Simulation summary

Crystal  Space group  System  Method  Remark  Calculated VBM–CBM gap [eV]  experimental value
rutile ZnF2  P42/mnm  -  evGW0  -  8.68  band gap = 7.0 eV
HgCdP4  P21/c  -  HSE06  -  0.95  -
c-BN  -  -  HSE06  -  5.79  band gap = 6.4 eV (zincblende, 300 K, indirect)
Bi$_{14}$RuO$_{24}$  I-4, #82  -  HSE06  -  2.10  -
PdHf$_8$Ti$_{15}$O$_{48}$  Cm, #8  -  G0W0 with spin-orbit coupling  -  3.51  -
Ca15CuO16  Immm  -  r2SCAN0  -  4.40  -
Rb$_3$Er$_2$SbS$_6$  C2/m, #12  -  HSE06  4f levels left out  3.09  -
MgCdAs$_4$  Pc, #7  -  G0W0 with spin-orbit coupling  -  1.90  -
CdZn$_2$Sn$_3$N$_6$  P2$_1$, #4  -  HSE06  -  1.01  -
MgBeAl$_2$Si$_2$N$_6$  P1, #1  -  r2SCAN0  -  7.24  -
CuCd$_{15}$Ge$_{15}$BiAs$_{32}$  P-4, #81  -  r²SCAN  -  0.00  -
FeGe$_{16}$Si$_6$O$_{44}$(PO$_4$)  C2, #5  -  HSE06  -  4.65  -
SrAl12O19  P63/mmc  -  HSE06  -  6.55  band gap = 7.6 eV (magnetoplumbite, approximate)
ZnSnP2  Cm  -  DD-RSH-CAM with spin-orbit coupling  -  1.37  ZnSnP2 (I-42d): band gap = 1.45 eV (298 K)
Ag$_8$In$_8$AsTe$_7$S$_7$I  P1, #1  non-spin-polarized  HSEsol  -  0.97  -
AgAlTe$_2$  Ibam, #72  non-spin-polarized  r2SCAN+rVV10  -  0.92  AgAlTe2 (I-42d): band gap = 2.3 eV
Cr3Mo2O12  Pbcn  -  HSE06  -  3.14  -
FeNi15Cu4  P4/n  -  r²SCAN  -  0.00  -
Cs$_2$AgH$_2$I$_2$F$_3$  C2, #5  -  HSE06  -  3.86  -
Al2Hf12Ge26O74(AsO6)(AsO4)  P1  -  r²SCAN  -  3.11  -
Ce2W3O12  C2/c  -  HSE06  -  3.17  -
KNaGa2O4  I-4  -  HSE06  -  4.59  -
Bi$_2$MgS$_4$  Fd-3m, #227  -  G0W0 with spin-orbit coupling  -  2.02  -
LiLu2AgTe4  P-4  -  HSE06  -  1.34  -